Computed values

In the lab, Si (Fd-3m) shows a longitudinal speed of sound of 9.1 km/s, a transverse speed of sound of 5.84 km/s (approximate) and a Debye temperature of 647 K (calorimetric, low-temperature limit, T to 0 K). With rVV10, we obtain for diamond cubic Si (space group Fd-3m) a longitudinal sound speed of 8.69 km/s, a transverse sound speed cT of 5.30 km/s and a Debye temperature of 632 K.
When Cr2SiO4 (Fddd) is measured, a = 5.7, b = 9.585, c = 11.165 Å (diffraction, on the paper's own axes). Calculations on Cr2SiO4 (space group Fddd) with rVV10 yield a lattice parameter a of 5.781 Å, a cell parameter along the b axis of 9.693 Å and a c of 11.109 Å.
Measurements on YAlO3 (Pnma) find a formation enthalpy of -1813.4 kJ/mol (perovskite, 298 K). Calculations on the yttrium aluminum oxide YAlO3 (space group Pnma) with r2SCAN+D3 yield a formation energy of -3.70 eV per atom.
With r2SCANh, we obtain for the europium palladium silicide EuPd2Si2 (space group I4/mmm) a site-resolved spin magnetic moment of Eu of 6.81 μB.
Experiment gives Bi2Mo3O12 (P21/c) a volume of 13.99 Å³/atom (diffraction). Calculations on alpha-Bi2Mo3O12 with vdW-DF2 (remark: it relaxed far from the starting structure) yield a V/N of 15.8 Å³/atom.
As measured, KN3 (I4/mcm) has a volume of 16.62 Å³/atom (diffraction). With PBEsol, we obtain for tetragonal KN3 a V/N of 16.2 Å³/atom.
In the lab, BaMgF4 (Cmc21) shows a bulk modulus of 60.65 GPa (orthorhombic, 293 K, adiabatic, Hill average of single-crystal constants, ultrasonic pulse). Calculations on the barium magnesium fluoride BaMgF4 (space group Cmc21) with PBE0 yield a bulk elastic modulus of 61 GPa.
In experiments on MgF2 (P42/mnm), the shear modulus is 54.31 GPa (rutile, single crystal, 298 K, Hill average from single-crystal constants, ultrasonic pulse), the Young's modulus is 138 GPa (298 K), the Poisson's ratio is 0.269, the C11 is 140.2 GPa (sellaite, single crystal), the C12 is 90.03 GPa (single crystal, 300 K) and the C13 is 61.5 GPa (tetragonal, single crystal, 298 K). With PBE, we obtain for rutile MgF2 (space group P42/mnm) an isotropic shear modulus of 49.4 GPa, a tensile modulus (isotropic) of 125 GPa, an isotropic Poisson's ratio of 0.271, a C11 of 126 GPa, a C12 of 78.5 GPa and a C13 of 57.5 GPa.
With r2SCANh, we obtain for σ-AlTa2 (space group P42/mnm) a V/N of 16.9 Å³/atom.
Calculations on B20 FeSi with BEEF-vdW yield a V/N of 11.0 Å³/atom.
With BLYP, we obtain for huntite-type B4Fe3GdO12 a C33 of 180 GPa, a C44 of 39.3 GPa and a C66 of 59.0 GPa.
Measurements on Ba2NiWO6 (Fm-3m) find a volume of 13.11 Å³/atom (diffraction). Calculations on the barium nickel tungsten oxide Ba2NiWO6 (space group Fm-3m) with r2SCAN+U yield a V/N of 13.2 Å³/atom.
Experimentally, LiInS2 (Pna21) has a volume of 22.43 Å³/atom (diffraction). With optB88-vdW, we obtain for LiInS2 (space group Pna21) a V/N of 23.0 Å³/atom.
Measurements on Sc3In (P63/mmc) find a saturation moment per atom of 0.0413 μB. With LAK, we obtain for hexagonal Sc3In (space group P63/mmc) a magnetic moment per atom of 0.46 Bohr magnetons per atom.
Experimentally, SrHfO3 (Pnma) has a band gap of 6.1 eV (film, spectroscopic ellipsometry). With G0W0@PBE, we obtain for the strontium hafnium oxide SrHfO3 (space group Pnma) (at the r2SCAN geometry) a calculated band gap Eg of 6.24 eV.
Calculations on CrB-type ScSi (space group Cmcm) with r2SCAN yield a V/N of 18.1 Å³/atom.
Calculations on the chromium germanide Cr5Ge3 (space group I4/mcm) with r2SCAN+D3 yield a V/N of 14.3 Å³/atom.
Calculations on the cerium ruthenium silicide CeRu2Si2 (space group I4/mmm) with HSE06+D3 yield a site-resolved spin magnetic moment of Ce of 0.95 μB.
In experiments on B2Mn (P6/mmm), a = 3.009, c = 3.037 Å (hexagonal). With PBE+D3, we obtain for AlB2-type B2Mn (space group P6/mmm) a lattice parameter a of 2.979 Å and a c of 2.905 Å.
In the lab, HgPt (P4/mmm) shows a = 2.971, c = 3.825 Å (diffraction). Calculations on L10 HgPt with rev-vdW-DF2 yield a lattice parameter a of 3.002 Å and a c of 3.931 Å.
Experimentally, Cr2HgSe4 (Fd-3m) has an optical gap of 0.44 eV (spinel, 78 K, optical measurements). Calculations on spinel Cr2HgSe4 with LDA yield a calculated band gap Eg of 0.00 eV.
Experimentally, Ce2O3 (P-3m1) has a = 3.889, c = 6.054 Å (hexagonal, precipitate in Ti alloy). Calculations on A-type Ce2O3 with r2SCAN+rVV10 yield a lattice parameter a of 3.863 Å and a c of 6.010 Å.
Experimentally, PYb (Fm-3m) has a volume of 21.39 Å³/atom (diffraction). With RPBE, we obtain for NaCl-type PYb a V/N of 23.0 Å³/atom.
Calculations on chalcopyrite AlCuTe2 with BEEF-vdW yield a formation energy of -0.34 eV per atom.
Calculations on the chromium fluoride CrF3 (space group R-3c) with B3LYP yield a V/N of 12.9 Å³/atom.
Experimentally, AlPt (P213) has a formation enthalpy of -199.9 kJ/mol, or -1.036 eV/atom (quoted from the de Boer and Pretorius compilations). Calculations on B20 AlPt with PBEsol yield a formation energy of -1.05 eV per atom.
In the lab, Fe3P (I-4) shows a saturation moment per atom of 1.44 μB (saturation, extrapolated). With BEEF-vdW, we obtain for schreibersite (Fe3P) a magnetic moment per atom of 1.55 Bohr magnetons per atom.
When AsB (F-43m) is measured, the shear modulus is 128 GPa (zinc blende, single crystal, from measured elastic constants), the Young's modulus is 388 GPa (cubic, single crystal), the Poisson's ratio is 0.22 (cubic), the C11 is 291 GPa (single crystal, 295 K, picosecond interferometry) and the C12 is 79.5 GPa (zinc blende, single crystal, from C11 and literature bulk modulus). Calculations on cubic AsB with r2SCAN+rVV10 yield an isotropic shear modulus of 138 GPa, a tensile modulus (isotropic) of 313 GPa, an isotropic Poisson's ratio of 0.137, a C11 of 292 GPa, a C12 of 69.4 GPa and a C13 of 69.4 GPa.
In experiments on CuInS2 (I-42d), the Debye temperature is 273 K (roquesite, extrapolated to 0 K). With revPBE+D3, we obtain for chalcopyrite CuInS2 (space group I-42d) a longitudinal sound speed of 4.67 km/s, a transverse sound speed cT of 2.20 km/s and a Debye temperature of 265 K.
With vdW-DF3-opt2, we obtain for perovskite F3KNi (space group Pm-3m) (remark: in its own antiferromagnetic order) a magnetic moment per atom of 0.00 Bohr magnetons per atom.
With LDA, we obtain for the uranium ruthenium silicide URu2Si2 (space group I4/mmm) (remark: in its own antiferromagnetic order) a magnetic moment per atom of 0.00 Bohr magnetons per atom.
Calculations on Na3Li(SO4)2·6H2O (space group R3c) with BEEF-vdW yield a V/N of 10.2 Å³/atom.